Calculated properties

* CdCl2 in R-3m, sheet, 5 layers: r²SCAN+D4 ionization potential 8.29 eV
* Ta₂O₅ (tantala) in No. 65, (010) surface plane, slab thickness = 19.4 Å: PBE0@PBE ionization potential 7.18 eV
* wurtzite gallium nitride(10-10) surface, slab thickness = 11.0 Å: GGA-PBE ionization potential 5.70 eV [expt.: GaN (P63mc): ionisation energy = 7.5 eV (p-type; sum of electron affinity and band gap)]
* LiBGeO₄(100) surface in No. 82, slab thickness = 9.0 Å: GGA-PBE ionization potential 7.20 eV
* Zn₂CdHg₃Te₆(010) surface in No. 8, slab thickness = 6.7 Å: HSE ionization potential 5.87 eV
* BiSbTe₃ in No. 160, isolated sheet, 1L: r²SCAN+rVV10 (remark: doubtful) ionization potential 5.31 eV
* wurtzite indium nitride(11-20) surface, slab thickness = 7.1 Å: HSEsol ionization potential 6.04 eV
* CoC₂N₂S₂ in No. 12, isolated sheet, 1L: r²SCAN+rVV10 (remark: doubtful) ionization potential 5.66 eV
* ordered Ge₀.₅Sn₀.₅O₂(010) surface in No. 65, slab thickness = 13.1 Å: PBE+D3(BJ) ionization potential 7.28 eV
* ordered Si₀.₅Sn₀.₅(100) surface in No. 51, H-capped slab of thickness 12.4 Å: DFT-LDA ionization potential 4.54 eV
* CdInAlO4 in R3m, (11-20) surface, 8.3 Å film: PBE+D3 ionization potential 5.94 eV
* Hg2SeTe in P3m1, (11-20) surface, 4.4 Å film: RPBE+D3(BJ) ionization potential 5.07 eV
* NaBiCl₄ (sodium tetrachlorobismuthate) in No. 12, isolated sheet, 1L: PBE+D3(BJ) ionization potential 7.58 eV
* ordered Mg₀.₅Zn₀.₅Te(11-20) surface in No. 156, slab thickness = 8.8 Å: DFT-LDA ionization potential 5.80 eV
* ordered GeS₀.₅Se₀.₅ in No. 11, isolated sheet, thickness of 3 layers: vdW-DF-cx ionization potential 4.78 eV [expt.: GeS0.5Se0.5 (alloy, Pnma): ionisation energy = 5.6 eV (XPS)]
* wurtzite aluminum nitride(10-10) surface in No. 186, slab thickness = 16.2 Å: GGA-PBE ionization potential 5.61 eV [expt.: AlN (P63mc): ionisation energy = 9.5 eV (air-exposed epitaxial film, unchanged after sputter and anneal, synchrotron ARUPS)]
* In2GaAsSb2 in Imm2, (010) surface, 20.2 Å film: SCAN (remark: doubtful: the k-points may have missed a band edge, or a crossing of bands) ionization potential 4.65 eV
* ordered Hf₀.₇₅Ti₀.₂₅S₂ in No. 10, isolated sheet, thickness of 2 layers: rev-vdW-DF2 ionization potential 6.41 eV
* WSeTe in No. 186, isolated sheet, thickness of 3 layers: DFT-LDA (remark: doubtful) ionization potential 5.75 eV
* ordered Mg₀.₅Cd₀.₂₅Zn₀.₂₅O(11-20) surface in No. 160, slab thickness = 7.8 Å: vdW-DF ionization potential 5.47 eV
* WTe₂ (tungsten ditelluride), isolated sheet: r²SCAN ionization potential 4.81 eV
* GaAlNAs in P3m1, (11-20) surface, 5.4 Å film: PW91 ionization potential 5.05 eV
* ordered CdS₀.₅Se₀.₅(11-20) surface in No. 156, slab thickness = 8.4 Å: GGA-PBEsol ionization potential 5.97 eV
* rock-salt NaCl in Fm-3m, (110) surface, 8.1 Å film: GGA-PBE ionization potential 6.36 eV [expt.: NaCl (Fm-3m): ionisation energy = 8.54 eV (photoelectric threshold)]